First-principles data

Al3As2Sb (Cm), on the lattice of Ga3As2Sb by PBE0 -> calculated VBM–CBM gap 2.0 eV
ZrSiC<sub>2</sub> (R3m), 7.5 GPa by DFT-PBEsol -> volume per atom 13 Å^3/atom
MnNiP (P-62m), (0001) plane strained biaxially by +1.6% by DFT-PBE -> net magnetization 0.8 Bohr magnetons per atom
Hf2ZrSi3N8 (P1) by DFT-PBEsol -> volume per atom 12 Å^3/atom
La<sub>3</sub>Co<sub>5</sub>ZrO<sub>14</sub> (P1) by PBE+U -> highest spin moment of any atom 3.000 Bohr magnetons
YAl<sub>3</sub>N<sub>4</sub> (Pm-3m) by GW (G0W0@PBE) -> calculated minimum vertical band gap 2.567 eV
PtPdSi<sub>2</sub> (Pmc2<sub>1</sub>), (010) plane strained biaxially by +1.2% by DFT-r2SCAN -> density of states N(E) averaged over approximately E<sub>F</sub> ± 0.2 eV 0.235 states/eV per atom, E(ε) − E(0) 3.502 meV per atom, half-trace of the in-plane stress tensor (compression negative) 2.957 GPa
MoNbN<sub>2</sub> (P-6m2) by SevenNet-l3i5 (machine-learned potential) -> formation enthalpy -0.6 eV per atom
Al<sub>4</sub>SbPAs<sub>2</sub> (Pm), ε_[001] = +1.5%, uniaxial by GFN1-xTB (tight binding) (remark: without LO-TO splitting) -> highest optical phonon frequency at Γ 407 1/cm
Na<sub>3</sub>RbF<sub>4</sub> (Cmmm), Imma-type order, 42% pairs of dissimilar atoms by DFT (LDA) (remark: doubtful: it includes the strain energy of another functional's geometry) -> ΔE relative to the Cmmm configuration 0.001 meV per atom
MgTe (Fm-3m) by DFT-PBEsol -> volume per atom 26 Å^3/atom; vs expt.: MgTe (P63mc): volume = 32.42 Å³/atom (diffraction)
BiSbS<sub>3</sub> (R3m), ε_[1-100] = +3%, uniaxial by PBE+D3(BJ) -> mean transverse normal strain -0.982 %
CrTaO4 (Cmmm) by DFT-r2SCAN -> highest spin moment of any atom 2.861 Bohr magnetons
Ba<sub>2</sub>SrTi<sub>3</sub>O<sub>9</sub> (Cmmm), ε_[100] = +1.6%, uniaxial by rigid-ion Morse (force field) -> E(ε) − E(0) 2.294 meV per atom, uniaxial stress (+ tensile, − compressive) 3.617 GPa
Hg<sub>2</sub>AsI (R3m) by PET-MAD-S 1.6 (machine-learned potential) -> volume per atom 34 Å^3/atom
SrH<sub>2</sub> (Pnma), in the unit cell of BaH<sub>2</sub> by optB88-vdW -> reciprocal of the direction-averaged inverse hole effective mass 2.063 m_e